PBE+U run on Co2Sr2O5 (No. 55) finished: volume = 12.7 Å³ per atom [measured: Co2Sr2O5 (Ima2): volume 13.36 Å³/atom (diffraction)]
r2SCAN run on Tl2RhLi (No. 225) finished: energy of formation = -0.14 eV per atom
r2SCAN+U run on Co5Na3O10 (No. 8) finished: net moment = 0.00 μB per atom
r2SCAN+rVV10 run on TaMoCl7 (P42/mmc) finished: net moment = 0.00 μB per atom